Calculated properties

- NaTl (Fd-3m): r2SCAN meta-GGA mean atomic volume 26.1 A^3/atom [expt.: volume 25.97 Å³/atom (diffraction)]